{"formula": "monoclinic NaSr4Sb3O12", "sg": "No. 14", "xc": "r²SCAN+SOC", "valence-band spin splitting [meV]": 0.00, "α (VB spin splitting) [eV Å]": 0.00, "spin-orbit-induced spin splitting in the conduction band [meV]": 0.00, "conduction-band spin-splitting coefficient α [eV Å]": 0.00}
{"formula": "orthorhombic IrCu2Zn8", "sg": "No. 71", "xc": "DFT-r2SCAN", "ε″ (interband, 0.5 eV)": 43, "ε″ (interband, 0.75 eV)": 34, "ε″ (interband, 1 eV)": 50, "ε″ (interband, 1.25 eV)": 42, "ε″ (interband, 1.5 eV)": 31, "ε″ (interband, 2 eV)": 17}
{"formula": "cubic TaIrSn", "sg": "No. 216", "xc": "DFT-r2SCAN", "first-neighbor distance r(Ir–Sn) [Å]": 2.68, "first-neighbor distance r(Ta–Ir) [Å]": 2.68}
{"formula": "tetragonal La2Rh4Sn3Sb", "sg": "No. 115", "xc": "DFT-r2SCAN", "density of states at the Fermi level [per eV per atom]": 0.55}
{"formula": "RhIrP6", "sg": "C2/m", "xc": "DFT-r2SCAN", "DOS(EF) (with SOC) [per eV per atom]": 0.011, "cohesive energy Ec including the spin-orbit interaction [eV per atom]": 4.70}
{"formula": "Sc2ZrS3", "sg": "P63/mmc", "xc": "DFT-r2SCAN", "magnitude of CQ(Zr) [MHz]": 10.7, "highest Zr NQR frequency [MHz]": 3.20}
{"formula": "orthorhombic Ag2Au6Sb", "sg": "No. 65", "xc": "DFT-r2SCAN", "principal EFG component Vzz at the Ag site [×10²¹ V/m²]": -2.40, "Ag quadrupolar asymmetry parameter ηQ": 0.75, "principal EFG component Vzz at the Sb site [×10²¹ V/m²]": 13.7, "Sb quadrupolar asymmetry parameter ηQ": 0.39, "magnitude of CQ(Sb) [MHz]": 180, "highest Sb NQR frequency [MHz]": 52.5}
{"formula": "NaCl-type praseodymium bismuthide", "xc": "r²SCAN+rVV10", "σ_abs/V for a small spherical nanoparticle in water at λ = 400–700 nm [μm²/μm³]": 12, "σ_abs/V for a small spherical nanoparticle in water at λ = 700–1350 nm [μm²/μm³]": 5.5}
{"formula": "tetragonal Ba2IrAuGe", "sg": "No. 129", "xc": "DFT-r2SCAN", "R(450 nm) [%]": 26, "R(550 nm) [%]": 39, "R(633 nm) [%]": 44, "R(650 nm) [%]": 45}
{"formula": "gratonite (Pb9As4S15)", "xc": "DFT-HSE06", "theoretical lowest direct bandgap [eV]": 2.28, "theoretical Eg (with SOC) [eV]": 1.93, "theoretical direct gap Eg,dir with spin-orbit coupling included [eV]": 2.04, "measured": "band gap = 1.59 eV (gratonite, powder, diffuse reflectance spectroscopy)"}
{"formula": "monoclinic TlAc4I5", "sg": "No. 12", "xc": "r²SCAN+rVV10", "volume [Å3/atom]": 43.7}
{"formula": "orthorhombic Sc3Mo3Ru10B4", "sg": "No. 38", "xc": "DFT-r2SCAN", "orbital-resolved DOS at EF for Sc 3d (eV⁻¹ per Sc atom)": 0.20, "orbital-resolved DOS at EF for Mo 4d (eV⁻¹ per Mo atom)": 0.35, "orbital-resolved DOS at EF for Ru 4d (eV⁻¹ per Ru atom)": 0.30, "orbital-resolved DOS at EF for B 2p (eV⁻¹ per B atom)": 0.13}
{"formula": "monoclinic C8H2O4Cl4", "sg": "No. 14", "xc": "r²SCAN+rVV10", "ΔE_hull [meV/atom]": 144, "cohesive energy [eV per atom]": 5.11, "mass per unit volume [g/cm3]": 2.08}
{"formula": "MgAu4", "sg": "I4/m", "xc": "DFT-r2SCAN", "shear elastic modulus [GPa]": 31.5, "Young's modulus E [GPa]": 87.6, "negative ratio of transverse to axial strain": 0.39, "mass per unit volume [g/cm3]": 15.5, "bulk modulus [GPa]": 132, "Ranganathan–Ostoja-Starzewski anisotropy index": 0.52}
{"formula": "tetragonal Ba2Zn3As2O2", "sg": "No. 139", "xc": "DFT-r2SCAN", "principal EFG component Vzz at the Ba site [×10²¹ V/m²]": -1.63, "Ba quadrupolar asymmetry parameter ηQ": 0.00, "magnitude of CQ(Ba) [MHz]": 9.28, "highest Ba NQR frequency [MHz]": 4.64, "principal EFG component Vzz at the As site [×10²¹ V/m²]": 1.80, "As quadrupolar asymmetry parameter ηQ": 0.00}
{"formula": "hexagonal BaC6", "sg": "No. 194", "xc": "DFT-r2SCAN", "visible light transmission (VLT) through a 10 nm film [%]": 73, "hyperbolic bandwidth [eV]": 0.56, "⟨ε2^inter⟩ (800–2500 nm)": 6.6}